Simulation summary

- Zn2SSe (space group P3m1): HSE06@PBE computed E<sub>gap</sub> 2.63 eV
- GeSi<sub>2</sub> (space group Imm2): GW (G₀W₀@PBE) computed smallest valence-to-conduction band gap at the same k-point 1.555 eV
- WMoSe2Te2 (space group P-6m2): rev-vdW-DF2 lowest q = 0 optical phonon frequency ν<sub>opt</sub> (minus sign if imaginary) 25.38 cm⁻¹
- TaVC<sub>2</sub> (space group P-6m2): r²SCAN mass density 10.55 g/cm³, mean nearest-neighbour (NN) spacing 2.134 Å, a-axis lattice constant 3.024 Å, lattice parameter c 5.086 Å, average distance from the Ta site to its 6 nearest neighbors 2.215 Å
- ZrHfGe<sub>2</sub>O<sub>8</sub> (space group I-4), biaxially strained by -0.75% in the (001) plane: GGA-PBEsol E<sub>strain</sub> 1.917 meV/atom, direction-averaged in-plane stress σ<sub>ip</sub> (positive for tension) -3.678 GPa
- Bi<sub>3</sub>Sr<sub>2</sub>K<sub>5</sub> (space group I4/mmm): LDA volume 40.2 Å^3/atom
- Re<sub>2</sub>TaS<sub>5</sub>Se, sheet: vdW-DF-cx density of states N(E) averaged over approximately E<sub>F</sub> ± 0.2 eV 0.399 states/eV per atom
- Nb<sub>2</sub>BiGe<sub>2</sub>Sb (space group P4mm), biaxially strained by +1.6% in the (100) plane: PW91 density of states N(E) averaged over approximately E<sub>F</sub> ± 0.2 eV 0.302 states/eV per atom
- SrZrO3 (space group Pm-3m), on the lattice of SrRuO3: CHGNet 0.3.0 (machine-learned potential) bulk modulus B<sub>0</sub> 304 GPa; vs observed: unstrained SrZrO3 (Pnma): bulk modulus = 157 GPa (powder, quoted from McKnight et al. and Knight and Bull)
- IrPt4Al7 (space group P2/m), at 16 GPa: GGA-PBE a-axis lattice constant 5.060 Å, cell length b 4.151 Å, lattice parameter c 9.267 Å, mass density 10.18 g/cm³, mean nearest-neighbour (NN) spacing 2.435 Å, minimum first-shell distance around Pt 2.407 Å
- BiCu<sub>3</sub> (space group Fm-3m): PET-MAD-S 1.6 (machine-learned potential) lowest q = 0 optical phonon frequency ν<sub>opt</sub> (minus sign if imaginary) 63.71 cm⁻¹
- Al<sub>2</sub>BiLuO<sub>6</sub> (space group R3), biaxially strained by -1.2% in the (0001) plane: GGA-PBE hole conductivity effective mass (directional harmonic mean) 1.647 m_0, E<sub>strain</sub> 4.525 meV/atom, direction-averaged in-plane stress σ<sub>ip</sub> (positive for tension) -5.302 GPa